Compound; Space group; System; Theory; Remark; Result; measured
cubic Pt3Sn; Fm-3m; -; DFT-r2SCAN; -; ΔE_f -0.23 eV atom⁻¹; Pt3Sn (Pm-3m): formation enthalpy -200.8 kJ/mol (298 K, direct calorimetry)
TiTcPdAl; F-43m; -; PET-OMat-S (machine-learned potential); -; "longitudinal acoustic velocity (polycrystalline average) 6.149 km s⁻¹; transverse sound velocity v_t of the polycrystalline aggregate 3.356 km s⁻¹; θ_D from the mean sound velocity 455.5 K"; -
YCo2Si2; I4/mmm; at 5 GPa; OFR2; -; density of states within about 0.2 eV of the Fermi energy 0.500 states/eV per atom; -
trigonal Ta4Mo2C3; P3m1; -; PET-OMat-S (machine-learned potential); -; volume per atom 13.5 A^3/atom; -
Mo6SnGe; P4/mmm; -; DFT-r2SCAN; -; "C33 274.6 GPa; C44 105.1 GPa; Hill-averaged Poisson ratio 0.394; longitudinal acoustic velocity (polycrystalline average) 5.483 km s⁻¹; transverse sound velocity v_t of the polycrystalline aggregate 2.294 km s⁻¹; θ_D from the mean sound velocity 306.9 K"; -
orthorhombic CsPbI3; Cmcm; under biaxial strain of +1.6% in the (001) plane; MS2; -; "strong-absorption onset (α = 10 μm⁻¹) 2.785 eV; optical reflectivity at a wavelength of 589 nm 17.93 %; optical constant n at 589 nm 2.469; 589 nm extinction coefficient 0.000; optical constant n at 193 nm 1.835; 193 nm extinction coefficient 0.651"; unstrained CsPbI3 (phase not stated): refractive index 2.46 (at 435 nm)
triclinic NaInBi; P1; -; PET-OMAD-S (machine-learned potential); without LO-TO splitting; maximum zone-center phonon frequency (no LO-TO splitting) 165 cm^-1; -
monoclinic C3ClBrTe3; P2_1/c; at 4 GPa; DFT-r2SCAN; -; calculated E_g 0.65 eV; -
hexagonal Hf3Zr3FeBi2; P-62m; -; SevenNet-l3i5 (machine-learned potential); -; ΔE_f -0.32 eV atom⁻¹; -
orthorhombic Pb5Ge2Sn3; Imm2; ε_biax = +2% in the (010) plane, all other strains zero; DFT-PBEsol; -; "density of states within about 0.2 eV of the Fermi energy 0.240 states/eV per atom; elastic strain energy 6.727 meV per atom; mean biaxial stress (tension positive) 1.544 GPa"; -
LuAuPd4; F-43m; -; PET-OMat-S (machine-learned potential); -; K_0 137 GPa; -
SrRuFeO6; P-31c; -; MACE-MPA-0 (machine-learned potential); -; "shear modulus (VRH average) 29.09 GPa; isotropic Young's modulus in the Voigt–Reuss–Hill (VRH) scheme 77.09 GPa; ω_max(Γ) of the simulation cell 640.7 cm^-1; energy relative to the P312 ordering -4.024 meV per atom; Hill-averaged Poisson ratio 0.325; longitudinal acoustic velocity (polycrystalline average) 5.039 km s⁻¹"; -
RuNi2Pt2Pd; P4/mmm; -; DFT-PBEsol; -; magnetic moment per atom 0.23 Bohr magnetons per atom; -
rhombohedral Pb4GeS2Se3; R-3m; -; DFT-HSE06; -; calculated direct gap E_g,dir 0.682 eV; -
trigonal In4NAs3; P3m1; uniaxial strain ε = +3% along [0001]; DFT-r2SCAN; -; volume per atom 25.4 A^3/atom; -
hexagonal RbLa2TlSe4; P-6m2; -; PET-OMAD-S (machine-learned potential); without LO-TO splitting; maximum zone-center phonon frequency (no LO-TO splitting) 166 cm^-1; -
KBi2NbS6; C2/m; -; DFT-PBEsol; -; mean first-shell distance at the S site 2.887 Å; -
tetragonal CaC2; I4/mmm; -; PET-OMAD-S (machine-learned potential); -; volume per atom 15.4 A^3/atom; CaC2 (P-1): volume 16.32 Å³/atom (diffraction)
MgPtNiIn; F-43m; at 8 GPa; DFT-HSE06; -; calculated E_g 0.00 eV; -
GeSi5; C222; +3% biaxial strain in the (001) plane, other dimensions held; DFT-PBEsol; doubtful: the gap is so narrow that the bands may be inverted; hole effective mass (harmonic mean over directions) 0.198 m₀; -
cubic TaCo2; Fd-3m; under biaxial strain of -1.5% in the (001) plane; DFT-PBEsol; -; magnetic moment per atom 0.18 Bohr magnetons per atom; -
AuAsSe; P21/m; -; PET-OMat-S (machine-learned potential); -; volume per atom 21.1 A^3/atom; -
tetragonal Ti5Ir4Al; P4/mmm; -; DFT (LDA); -; wavenumber of the lowest-lying optical phonon at the Brillouin zone centre (negative if imaginary) 56.14 cm^-1; -
CdHfF6; R-3; -; DFT-PBEsol; -; ΔE_f -3.25 eV atom⁻¹; -
SnGeSi2O8; Pm; on the lattice of TiGeSi2O8; GW (G0W0 from r2SCAN); -; calculated E_g 5.65 eV; -
cubic RhPtNiGa; F-43m; under biaxial strain of +2.25% in the (110) plane; DFT-r2SCAN; -; calculated E_g 0.00 eV; -
monoclinic C2H6Cl2SO; P2_1; at 6 GPa; r2SCAN+D3(BJ); -; "cell parameter a 5.181 Å; b 6.395 Å; c 7.323 Å; crystallographic density D_x 2.097 g/cm^3; ⟨d_NN⟩ 1.333 Å; shortest H nearest-neighbour distance 1.079 Å"; -
C6H4S4; P21/c; -; HSE06+D3(BJ); -; calculated E_g 2.20 eV; -
cubic TaCoCu4; F-43m; -; MS1; doubtful: it includes the strain energy of another functional's geometry; ΔE_f 0.09 eV atom⁻¹; -
orthorhombic CBr3F; Pnma; -; DD-RSH-CAM; -; calculated direct gap E_g,dir 6.646 eV; -
monoclinic Cs2Rb2AgAuP2; C2; -; DD-PBE0; -; calculated direct gap E_g,dir 1.780 eV; -
trigonal TaWSSe3; P-3m1; at 8 GPa; vdW-DF2; -; density of states within about 0.4 eV of the Fermi energy 0.364 states/eV per atom; -